{"compound": "intermetallic MnFe", "space_group": "No. 221", "method": "r²SCAN", "density of electronic states g(E) within roughly 0.2 eV on either side of the Fermi level [states/eV per atom]": 1.129, "avg. Fermi velocity vF [10⁵ m/s]": 3.161, "spin polarization near EF [%]": -79.07, "maximum spin magnetic moment on a single atom [μ_B]": 3.445}
{"compound": "(001)-oriented intermetallic AuCu5 surface", "space_group": "No. 10", "system": "6.4-Å-thick slab", "method": "GGA-PBEsol", "density of electronic states g(E) within roughly 0.2 eV on either side of the Fermi level [states/eV per atom]": 0.333}
{"compound": "epsilon-Au3In", "method": "WC", "density of electronic states g(E) within roughly 0.2 eV on either side of the Fermi level [states/eV per atom]": 0.315}
{"compound": "HfTa2ZrNbC5", "space_group": "Imm2", "system": "(010) surface, 4.5 Å film", "method": "r²SCAN", "remark": "doubtful", "density of electronic states g(E) within roughly 0.2 eV on either side of the Fermi level [states/eV per atom]": 0.252}
{"compound": "Sn2GeSi", "space_group": "R3m", "method": "r²SCAN", "density of electronic states g(E) within roughly 0.2 eV on either side of the Fermi level [states/eV per atom]": 0.154, "avg. Fermi velocity vF [10⁵ m/s]": 4.880}
{"compound": "intermetallic MnFeNi", "space_group": "No. 156", "method": "GGA-PBEsol", "density of electronic states g(E) within roughly 0.2 eV on either side of the Fermi level [states/eV per atom]": 1.289, "avg. Fermi velocity vF [10⁵ m/s]": 2.772, "G_Hill [GPa]": 142.5, "E_VRH [GPa]": 365.4, "elastic stiffness c11 [GPa]": 525.9, "elastic stiffness c12 [GPa]": 198.5, "experiment": "MnFeNi (alloy, Fm-3m): shear modulus = 76.1 GPa (293 K)"}
{"compound": "intermetallic Ni3Al4", "space_group": "No. 12", "method": "AM05", "density of electronic states g(E) within roughly 0.2 eV on either side of the Fermi level [states/eV per atom]": 0.498}
{"compound": "4Ha-niobium(IV) selenide", "system": "isolated sheet, 4-layer stack", "method": "r²SCAN+D3(BJ)", "density of electronic states g(E) within roughly 0.2 eV on either side of the Fermi level [states/eV per atom]": 0.899}
{"compound": "Ga2NP", "space_group": "R3m", "method": "r²SCAN+rVV10", "density of electronic states g(E) within roughly 0.2 eV on either side of the Fermi level [states/eV per atom]": 0.061}
{"compound": "intermetallic Sc3Al", "space_group": "No. 194", "method": "r²SCAN+rVV10", "density of electronic states g(E) within roughly 0.2 eV on either side of the Fermi level [states/eV per atom]": 1.450}
{"compound": "(101)-oriented β-elemental tin surface", "system": "11.3-Å-thick slab", "method": "LDA", "density of electronic states g(E) within roughly 0.2 eV on either side of the Fermi level [states/eV per atom]": 0.431}
{"compound": "intermetallic TiWNi4", "space_group": "No. 12", "method": "GGA-PBEsol", "density of electronic states g(E) within roughly 0.2 eV on either side of the Fermi level [states/eV per atom]": 0.612}